Calculated properties

According to HSE06 hybrid DFT, BaCu₂S₄ [I4₁/a, #88] has a theoretical band gap Eg of 0.0 eV.
At the HSE06+D3(BJ) level, Ga₂SnSi₃O₁₁ [P1, #1] (in the Al₂SnSi₃O₁₁ lattice) shows a theoretical band gap Eg of 4.2 eV.
At the r²SCAN+D3(BJ) level, PbZn₂O₃ [Immm, #71] (pressure: 10 GPa) shows a theoretical band gap Eg of 2.1 eV.
According to HSE06 hybrid DFT, Sc₂PdCu [P4/mmm, #123] has a theoretical band gap Eg of 0.0 eV.
At the HSEsol level, TiFe₂Si [Fm3̄m, #225] shows a theoretical band gap Eg of 1.9 eV. Experiment gives TiFe2Si (full Heusler L2_1, Fm-3m) a band gap of 0.4 eV (film, 300 K, optical absorption).
According to evGW0@r²SCAN, Ba₄Sr₃MgSi₄ [Pm, #6] has a theoretical band gap Eg of 0.3 eV.
According to HSE06 hybrid DFT, Hg₂GeTe₄ [I4̄, #82] (under biaxial strain of -3% in the (100) plane, other dimensions fixed) has a theoretical band gap Eg of 0.8 eV. In the lab, unstrained Hg2GeTe4 (I-4) shows a band gap of 0.4 eV (polycrystal, Goldsmid-Sharp estimate from the measured Seebeck maximum).
According to DD-r²SCANH, pyrochlore bismuth pyrostannate has a theoretical band gap Eg of 4.3 eV. As measured, Bi2Sn2O7 (phase not stated) has an optical gap of 2.75 eV (Tauc plot, hydrothermal powder, UV-vis diffuse reflectance).